Computed values

Formula  Symmetry  Case  Functional  Remark  Result  measured
Al$_3$Ni$_5$  P3m1  -  GGA-PBEsol  -  magnetic moment 0.17 μ_B/atom  -
Sc$_2$AgLiSe$_4$  I-4  -  r2SCAN meta-GGA  -  effective mass of electrons 1.12 m0  -
Ga4B4As6BiSb  Pm  -  PET-OMAD-S (machine-learned potential)  -  formation energy 0.10 eV atom⁻¹  -
silane  I-43m  -  optB88-vdW  -  calculated band-gap energy 6.67 eV  -
TiP-type HfAs  P6$_3$/mmc  -  mBEEF  -  mean density of states in a window of roughly ±0.2 eV centred on E$_F$ 0.285 states/eV per atom  -
L12-ordered CuAu$_3$  -  +1% biaxial strain in the (111) plane  TM  doubtful  mean density of states in a window of roughly ±0.2 eV centred on E$_F$ 0.315 states/eV per atom; ⟨v$_F$⟩ 8.765 10⁵ m/s  -
FeV$_3$  Pm-3n  -  HISS  -  cell volume per atom 11.8 Å³ per atom  -
Al$_2$Au$_2$Li$_2$Sr  R-3m  on the lattice of SrMg2Au2Al2  HSE06 hybrid DFT  -  bulk modulus 29 GPa  -
scheelite LuNbO4  I41/a  +1.6% biaxial strain in the (001) plane  HSE06 hybrid DFT  -  length of lattice vector a 5.228 Å; unit-cell parameter c 10.76 Å; mass per unit volume 7.493 g/cm3; mean nearest-neighbour distance 1.947 Å; distance from niobium to the closest atom in its first coordination shell 1.868 Å; distance from niobium to the furthest atom in its first coordination sphere 1.868 Å  -
C$_7$H$_3$F$_2$N  P2$_1$/m  at 4 GPa  r2SCAN+D3(BJ)  -  cell volume per atom 9.4 Å³ per atom  C7H3F2N (P21/m) at ambient pressure: volume = 11.80 Å³/atom (172 K, diffraction)
MnLiNaS$_2$  Cm  -  r2SCAN meta-GGA  -  cell volume per atom 18.9 Å³ per atom  -
Fe$_5$Hf  F-43m  -1% biaxial strain in the (001) plane  PET-OMat-S (machine-learned potential)  -  strain-induced change in total energy 1.993 meV per atom; avg. in-plane stress (+ = tension) -2.498 GPa  -